Calculated properties

Calculations on titanium diboride [#191] (on the lattice of CrB2) with r2SCAN yield an average nearest-neighbour interatomic distance of 1.915 Å and an average Ti-site bond length (12 nearest neighbors) of 2.301 Å.
Calculations on Hf₂TiRu [#123] (+1.5% biaxial strain in the (001) plane) with rVV10 yield a N(E) within ~0.2 eV of E_F of 1.381 states/eV per atom and an average Fermi velocity of 2.807 10⁵ m/s.
Calculations on rhombohedral lanthanum orthoferrite (+1% uniaxial strain along [11-20]) with HSE06 (remark: doubtful: the cells may differ in a second way, such as a distortion that only some of them made, so their differences needn't come from the stated change) yield a theoretical bandgap energy of 1.86 eV.
Calculations on Ni₉In₂GaN₃ [#164] with r2SCAN-L yield a N(E) within ~0.4 eV of E_F of 0.453 states/eV per atom.
Calculations on Pb₇SnS₆Se₂ [#12] (-1.5% biaxial strain in the (100) plane) with HSE06 yield a volume per atom of 26.6 Å3/atom.
Calculations on TiTa₃SSe₇ [#6] with rev-vdW-DF2 yield a volume per atom of 21.9 Å3/atom.
Calculations on hafnium orthosilicate [#65] (on the lattice of TiSiO4) with PBE0 yield a theoretical direct gap E_g,dir of 4.129 eV.
Calculations on CrO [P42/mmc] with PBEsol+DMFT yield a largest screened d-shell local moment in the paramagnetic phase of 3.736 μB and a max. instantaneous d moment of 3.824 μB.
With HISS, we obtain for C₁₂H₈AgN₅O₃ [#5] a theoretical bandgap energy of 3.82 eV.
With HSE06, we obtain for CuGaSi₂O₆ [#146] a volume per atom of 8.9 Å3/atom.
With LDA, we obtain for SnC₆Si [#38] (-1% uniaxial strain along [010]) a theoretical bandgap energy of 0.00 eV.
With PBEsol, we obtain for La₂PdNiSn₂ [#187] an elastic stiffness constant C33 of 62.31 GPa, an elastic stiffness constant C44 of 43.63 GPa, a Poisson's ratio ν_H in the Hill approximation of 0.324, a v_L (polycrystal) of 3.781 km s⁻¹, a transverse elastic wave velocity in the polycrystal of 1.931 km s⁻¹ and a Θ_D (elastic) of 225.2 K.
With SCAN, we obtain for Mg₃Zn₃Se₅Te [#156] a theoretical direct gap E_g,dir of 1.314 eV.
Calculations on Ga₃AlN₃P [#160] (-1.5% biaxial strain in the (0001) plane, other dimensions held) with PBEsol yield an elastic strain energy of 7.340 meV per atom and an average in-plane stress (tensile positive) of -6.022 GPa.
Calculations on RbCaSbBr₆ [#149] with PET-MAD-S 1.6 (machine-learned potential) yield a volume per atom of 39.7 Å3/atom.
With SevenNet-0 (machine-learned potential), we obtain for IrPd2AgO6 [R3] a bulk elastic modulus of 128 GPa.
With r2SCAN+D3(BJ), we obtain for Hf₂TeSeH₂Br₂ [#6] a volume per atom of 19.8 Å3/atom.
Calculations on EuHg [#221] (started as CsCl type) with HSE06 yield a N(E) within ~0.4 eV of E_F of 0.534 states/eV per atom, a spin polarization P close to the Fermi level of -2.52 % and a maximum site-projected spin moment of 7.010 μB.
With PBEsol, we obtain for VRh7 [P-6m2] a formation energy per atom of -0.19 eV atom⁻¹.
With r2SCAN, we obtain for bcc platinum a mass per unit volume of 20.93 g/cm3, an average nearest-neighbour interatomic distance of 2.719 Å, a length of lattice vector a of 3.140 Å and an average Pt-site bond length (8 nearest neighbors) of 2.719 Å. In the lab, Pt (fcc, Fm-3m) shows a density of 21.41 g/cm³ (293 K).
Calculations on NaHg2GaSe3S [Cm] with r2SCAN yield an average Na-site bond length (4 nearest neighbors) of 2.797 Å.
Calculations on NiAu₂ [#63] with SCAN yield a formation energy per atom of 0.08 eV atom⁻¹.
Calculations on Ba₂MoWO₆ [#225] with PBEsol (remark: doubtful) yield a bulk elastic modulus of 194 GPa.
Calculations on magnesium telluride [#225] with HSE06 yield a volume per atom of 26.0 Å3/atom. In experiments on MgTe (P63mc), the volume is 33.00 Å³/atom (diffraction).
With SevenNet-0 (machine-learned potential), we obtain for W₂Mn₃Co [#166] a formation energy per atom of -0.17 eV atom⁻¹.
With HSE06, we obtain for Ag₃In₂Sn₃ [#166] (remark: doubtful: it relaxed to a cell whose proportions differ from the given one's by over 8%) a formation energy per atom of 0.09 eV atom⁻¹.
With r2SCAN, we obtain for HfZr2Ni4Ge4 [Immm] (+0.5% uniaxial strain along [100]) a maximum distance from Hf to its first-shell neighbors of 2.754 Å and a mean transverse strain ε_trans of -0.144 %.
Calculations on Zn₂SnPbAs₄ [#40] with r2SCAN yield a mass per unit volume of 6.048 g/cm3, an average nearest-neighbour interatomic distance of 2.513 Å, a length of lattice vector a of 8.355 Å, a lattice parameter b of 8.370 Å, a c of 11.88 Å and an average Pb-site bond length (4 nearest neighbors) of 2.716 Å.
With PBEsol, we obtain for KAl2TaO6 [R-3] (remark: doubtful) a hole effective mass m_h* harmonically averaged over directions of 1.968 m_0.
Calculations on Co₂AgCu₂In [#156] with PBEsol yield a net magnetic moment μ of 0.34 Bohr magnetons per atom.
With PBEsol, we obtain for fluorite-type stannic oxide an energy difference ΔE with respect to the Fd3̄m phase of 0.69 meV per atom, a N(E) within ~0.2 eV of E_F of 0.180 states/eV per atom and an average Fermi velocity of 1.514 10⁵ m/s.
Calculations on Ti₃SiC [#221] with r2SCAN yield a mass per unit volume of 4.383 g/cm3, an average nearest-neighbour interatomic distance of 2.227 Å, a length of lattice vector a of 4.113 Å and an average Si-site bond length (12 nearest neighbors) of 2.909 Å.